Within r2SCAN, CaB6O10 in P2_13 is found to have a bulk modulus B0 of 89 GPa. Within the study of a defect in HSE06 (with r²SCAN+rVV10's lattice and size correction), H(i) in PmCd2F7 (promethium cadmium fluoride) in P-1 (remark: 4f levels left out) is found to have a HSE06 donor ionisation energy of interstitial hydrogen (level below EC) of 0.14 eV, a defect acceptor ionization energy EA − EV calculated with HSE06 of 5.41 eV, a HSE06 trap depth of the deepest defect level, relative to the nearest band edge of 0.14 eV and a HSE06 formation energy of H_i⁺ at the VBM (H2 gas reference) of -3.22 eV. RhTe (rhodium telluride) in P-3m1 was studied in PBEsol, where its total magnetic moment per atom equals 0.0 μ_B/atom. GaCr2RhO6 in R3 was studied in HSE06, where its calculated energy band gap equals 3.8 eV. Within r2SCAN, the (100) surface of BaSnS2 in P21/c is found to have a surface energy σ of 0.3 J m-2. The (010) surface of W6OsTiBa16O40 in Cm was studied in r2SCAN, where its surface energy σ equals 1.0 J m-2. The (111) surface of MgCoGa2 in Pnma (no spin) was studied in r2SCAN, where its surface energy σ equals 1.3 J m-2. Mg2VO4 (magnesium vanadium oxide) in P4_122 was studied in r2SCAN, where its total magnetic moment per atom equals 0.1 μ_B/atom. The (100) surface of IrInMg2TeO8 in C2 was studied in r2SCAN, where its valence band maximum below the vacuum level equals 4.7 eV. Within r2SCAN, the (40-41) surface of Hf9Ta7N24 (hafnium tantalum nitride) in R-3 is found to have a surface energy σ of 1.2 J m-2. MgAl2S4 (magnesium aluminum sulfide) in P-3m1 was studied in r²SCAN+rVV10, where its total magnetic moment per atom equals 0.0 μ_B/atom. Within r2SCAN, Pt7Cu2 in P-31m is found to have a V/N of 15 Å^3/atom. In11Se16 (indium selenide) in P3m1 (spin polarisation off) was studied in r²SCAN+rVV10, where its V/N equals 28 Å^3/atom. Within r2SCAN, La2Ir in R-3m is found to have an E_f of -0.7 eV atom⁻¹. Va(Te)[0] in Mg4LiSbTe3 in R3m was studied in r²SCAN+rVV10, where its net magnetic moment of the vacancy supercell relative to the pristine supercell equals 0.00 Bohr magnetons. Ce7Ni2O16 (cerium nickel oxide) in I4/mmm was studied in r²SCAN+U, where its density ρ equals 6.97 g/cm³ and its ΔE vs. competing phases equals 94 meV atom⁻¹. Li2MgGe (lithium magnesium germanide) in F-43m was studied in r2SCAN, where its E_f equals -0.4 eV atom⁻¹. Within r²SCAN+rVV10, NaZn3GaS5 in P213 is found to have a Wulff-averaged surface energy of 0.52 J m-2, a fraction of the Wulff shape covered by the predominant {hkl} family of 100 %, a flatness of the Wulff construction of 1, a particle elongation (Gibbs–Wulff construction) of 1, an equilibrium morphology sphericity of 0.90 and a 5 nm particle formation energy of -0.901 eV atom⁻¹. Within r²SCAN+D4, VO5As in P4/n is found to have a bulk modulus B0 of 49 GPa. Within r2SCAN, Co8Ta5Ti3Li3Si8 in Amm2 is found to have a total magnetic moment per atom of 0.0 μ_B/atom. NdCuS2 (neodymium copper sulfide) in P2_1/c was studied in r2SCAN, where its shear modulus of elasticity equals 42 GPa and its elastic modulus (E) equals 108 GPa. Within r2SCAN, Cu2SrSiO4 in I-42m is found to have a total magnetic moment per atom of 0.0 μ_B/atom. The (10-11) surface of Mo3NiGe4 (molybdenum nickel germanide) in R3 (slab: large) was studied in RPBE, where its hydrogen adsorption energy calculated with the RPBE functional equals -0.15 eV, its nitrogen adsorption energy calculated with the RPBE functional equals -0.11 eV and its hydrogen adsorption energy minus nitrogen adsorption energy calculated with the RPBE functional equals -0.04 eV. LiNbO3-type FeGaO3 in R3c was studied in r²SCAN+U, where its maximum local magnetic moment equals 3.93 Bohr magnetons, its volume magnetization μ0M equals 0.00 T and its energy of the lowest non-ferromagnetic order relative to the ferromagnetic state equals -148 meV per magnetic atom. In experiments on FeGaO3 (Pna21), the ordered moment is 3.9 μB (for Fe, Fe1 site). In experiments on FeGaO3 (orthorhombic Pc2_1n, Pna21), the saturation moment per atom is 0.09 μB (ceramic, 5 K, vibrating sample magnetometry).